Formula; Symmetry; Case; Method; Remark; Result; observed
Ag2ZnSiS4; I-4; -1.5% biaxial strain in the (001) plane; r2SCANh; -; theoretical smallest direct gap 2.940 eV; unstrained Ag2ZnSiS4 (Pc): optical gap 3.28 eV
C12O12Ru4S4; I-43m; at 1.5 gigapascals; rVV10; -; cell volume per atom 15 Å³ per atom; -
LuHfN2; R-3m; -; mBEEF; -; cell volume per atom 12 Å³ per atom; -
Hg2Mg3SSe4; R3m; +0.8% strain applied along the [0001] axis; PBEsol; -; cell volume per atom 27 Å³ per atom; -
Sc3RhIr2Ge3; Amm2; -; SevenNet-l3i5 (machine-learned potential); -; "GH 40.73 GPa; Young's modulus (Voigt–Reuss–Hill average) 111.7 GPa; Poisson's ratio (Voigt–Reuss–Hill average) 0.371; vL (polycrystal) 4.631 km/s; transverse acoustic velocity vT in polycrystalline form 2.098 km/s; θD from elastic constants 275.3 K"; -
Ni5Si2; C2/c; -; r2SCAN; -; cell volume per atom 11 Å³ per atom; -
WAs2; Cmc2_1; -0.5% strain applied along the [001] axis; HSE06; -; density of states within about 0.2 eV of the Fermi energy 0.116 states/eV per atom; -
NiMn2NbO6; P1; -; r2SCAN; -; "hole eff. mass (directional harmonic avg.) 3.193 m0; GH 65.68 GPa; Young's modulus (Voigt–Reuss–Hill average) 174.7 GPa; highest spin magnetic moment among all atomic sites 4.187 μB; Poisson's ratio (Voigt–Reuss–Hill average) 0.330; vL (polycrystal) 6.851 km/s"; -
CuF2; Cmce; -; rVV10; not the ground state; cell volume per atom 12 Å³ per atom; CuF2 (P21/c): volume 11.57 Å³/atom (diffraction)
Mo2Ni; I4/mcm; (001) biaxial strain, ε = +1.6%; WC; -; density of states within about 0.2 eV of the Fermi energy 1.073 states/eV per atom; -
K2In; P6/mmm; -; PET-OMAD-S (machine-learned potential); -; formation energy per atom 0.1 eV per atom; -
TaCu2; I4/mmm; -; EAM (force field); -; lowest zone-centre optic mode frequency (negative when imaginary) 133.4 cm-1; -